Compound & Space group & System & Theory & Remark & Cell volume per atom [Å³/atom] & experiment \\
\hline
Na$_{12}$Au$_2$CuAgO$_8$ & No. 38 & biaxial ε$_∥$ = -1%, (001) plane & PET-OMat-S (machine-learned potential) & - & 18.0 & - \\
rock salt silver chloride & No. 225 & biaxial ε$_∥$ = -1.5%, (110) plane & MACE-MPA-0 (machine-learned potential) & - & 22.1 & unstrained AgCl (Fm-3m): volume = 21.33 Å³/atom (diffraction) \\
YPt$_5$ & No. 191 & - & RPBE & - & 18.7 & - \\
TaWS4 & P-6m2 & +0.8% uniaxial strain along [11-20] & optB88-vdW & - & 19.0 & - \\
Pt3TeSe5 & P31m & - & DFT-PBEsol & - & 20.7 & - \\
IrV3O6 & R3m & +1.5% biaxial strain in the (0001) plane & PET-OMAD-S (machine-learned potential) & - & 19.6 & - \\
RbCuVF5 & Imma & - & PBE+U & - & 16.3 & - \\
Co$_4$NiSi$_{10}$ & No. 87 & - & DFT-PBEsol & - & 12.5 & - \\
TaNbN & Cm & - & DFT-r2SCAN & - & 13.4 & - \\
ScGaN$_2$ & No. 59 & - & PET-OMat-S (machine-learned potential) & - & 10.7 & - \\
HgAl$_2$Te$_4$ & No. 82 & - & MACE-MPA-0+D3(BJ) (machine-learned potential) & - & 32.2 & - \\
LuYAl2O6 & R32 & +1% biaxial strain in the (10-10) plane & DFT-PBEsol & doubtful: the cells may differ in a second way, such as a distortion that only some of them made, so their differences needn't come from the stated change & 10.1 & - \\